1. HfSnSSe3 (space group Pm), free-standing 2D crystal, 1-layer slab: MS-B86bl ionization potential (IP) 5.96 eV
2. LaAgPb (space group P6_3mc), (11-20) slab, 9.7 Å thin film: SOGGA (remark: doubtful: it includes the strain energy of another functional's geometry) surface energy 1.10 J m⁻²
3. U2Ir2In (space group P4/mbm), Cd substitutional on In (Cd_In), 1-in-6 replacement: PBEsol length of lattice vector a 7.598 Å, unit cell dimension c 3.452 Å, average distance from the dopant site to its 14 nearest neighbors 3.227 Å, relative change in volume per atom -0.167 %
4. Cu2ZnSnO4 (space group C2/m), neutral Zn vacancy defect (Vac_Zn), periodic cell with 32 atoms: DD-RSH-CAM calculated electronic gap between occupied and empty levels 0.987 eV, total magnetic moment per cell 2 μ_B, maximum spin magnetic moment on a single atom 0.656 μ_B
5. YbCr2Si2 (space group I4/mmm): PBEsol (remark: doubtful) heat of formation -0.37 eV atom⁻¹
6. Sc2Pd3Al (space group P-3m1), neutral antisite Al on the Pd sublattice (Al_Pd) (next to 1 Al, 6 Pd and 7 Sc), periodic cell with 48 atoms: HSEsol DOS near EF (about ±0.4 eV) 0.417 states/eV per atom
7. TaIrCo4 (space group F-43m), neutral Co vacancy defect (Vac_Co), periodic cell with 24 atoms: LDA DOS near EF (about ±0.4 eV) 1.425 states/eV per atom, spin polarization ratio near the Fermi energy -43.92 %, total magnetic moment per cell 19.09 μ_B, maximum spin magnetic moment on a single atom 1.266 μ_B
8. Pd8AuIn2 (space group Immm), (001) surface, 6.0 Å film: r2SCAN work function φ 4.70 eV
9. Rb3KNa2Li2Te4 (space group Fmm2): r2SCAN calculated bandgap 2.74 eV
10. NiAgIn2 (space group Imm2), (010) slab, 8.6 Å thin film: PBEsol (remark: doubtful: the cells may differ in a second way, such as a distortion that only some of them made, so their differences needn't come from the stated change) work function φ 3.95 eV
11. Hf5TaC4N2 (space group P-3m1), Zr substitutional on Hf (Zr_Hf) (site 3 of 3), 1-in-15 replacement: r2SCAN substitution energy 0.04 eV
12. Pd2Ga (space group P-1): PET-OMat-S (machine-learned potential) volume per atom 15.2 Å³ per atom; vs lab value: Pd2Ga (Pnma): volume 14.43 Å³/atom (295 K, diffraction)
13. ZrNbMn4 (space group P-3m1), (10-10) surface, 4.2 Å film: r2SCAN surface energy 2.02 J m⁻²
14. Ta2Nb3Fe (space group Cm): PET-OMat-S (machine-learned potential) vt (polycrystal) 1.871 km/s, Debye characteristic temperature from elastic data 245.0 K
15. CaAlAsO (space group P63mc), neutral Ar interstitial, 32-atom cell, from the pure elements: PBEsol energy of formation 3.63 eV
16. PtSSe (space group R-3m), free-standing 2D crystal, 1-layer slab: rVV10 (remark: doubtful) ionization potential (IP) 5.76 eV
17. InGa4N5 (space group Imm2), C substitutional on N (C_N) (next to 2 Ga and 2 In), 1-in-15 replacement: vdW-DF-cx (remark: doubtful: it includes the strain energy of another functional's geometry) substitution energy 3.60 eV
18. Cs5AgO2Te (space group P4/mmm): HSE06 calculated largest Eg near the Fermi energy 2.215 eV, calculated electronic gap between occupied and empty levels 2.215 eV
19. Hf4S3Se5 (space group P3m1), P substitutional on Se (P_Se) (site 4 of 5), 1-in-20 replacement: LDA (remark: doubtful: the moment doesn't fit the electron count, so bands are partly filled on this k-mesh) total magnetic moment per cell 0.520 μ_B, maximum spin magnetic moment on a single atom 0.119 μ_B
20. Sr3YPd4 (space group Cm): r2SCAN volume per atom 25.8 Å³ per atom
21. Pd8Sn3Pb (space group Pm): PBEsol DOS near EF (about ±0.4 eV) 0.373 states/eV per atom, ΔH_mix relative to Pd2Sn (Pnma) and Pd2Pb (Pnma) 5.762 meV/atom
22. TaV3Te8 (space group P-6m2), Se substitutional on Te (Se_Te) (site 4 of 4), 1-in-24 replacement: rVV10 substitution energy -0.51 eV
23. 2H-SnS2 (space group P-3m1), neutral Sn interstitial, 27-atom cell, S-rich: r²SCAN+D3(BJ) energy of formation 3.48 eV
24. La2O3 (space group R-3c), (0001) slab, 7.7 Å thin film: PBEsol calculated bandgap 2.40 eV; vs lab value: bulk La2O3 (P-3m1): band gap 5.4 eV (single crystal, optical absorption edge)
25. Cu7In (space group Fm-3m), neutral In vacancy defect (Vac_In), periodic cell with 32 atoms: r2SCAN mean outward NN displacement Δr around the defect -0.104 Å, maximum displacement of a host atom from its unrelaxed position 0.104 Å
26. Rb2CaThSe4 (space group P2/m), neutral Se vacancy defect (Vac_Se) (next to 1 Ca and 2 Th), periodic cell with 32 atoms: r²SCAN+rVV10 calculated largest Eg near the Fermi energy 2.022 eV, calculated electronic gap between occupied and empty levels 0.301 eV
27. ScZrCoSi2 (space group C2/m), (001) slab, 8.2 Å thin film: HSEsol (remark: doubtful: it includes the strain energy of another functional's geometry) surface energy 2.39 J m⁻²
28. MoN (space group P6_3/mmc), H substitutional on N (H_N), 1-in-16 replacement: PBEsol DOS near EF (about ±0.4 eV) 0.393 states/eV per atom
29. Co2AuSi4 (space group R-3m), Li substitutional on Au (Li_Au), 1-in-4 replacement: r2SCAN substitution energy 0.06 eV
30. La5In3 (space group I4/mcm), (101) slab, 8.3 Å thin film: HSE06 calculated bandgap 0.00 eV
31. W2Rh9Ga (space group P4/mmm), Ta substitutional on W (Ta_W), 1-in-8 replacement: PBEsol DOS near EF (about ±0.4 eV) 0.712 states/eV per atom
32. Mg2TeS (space group Cm): r2SCAN Debye characteristic temperature from elastic data 250.6 K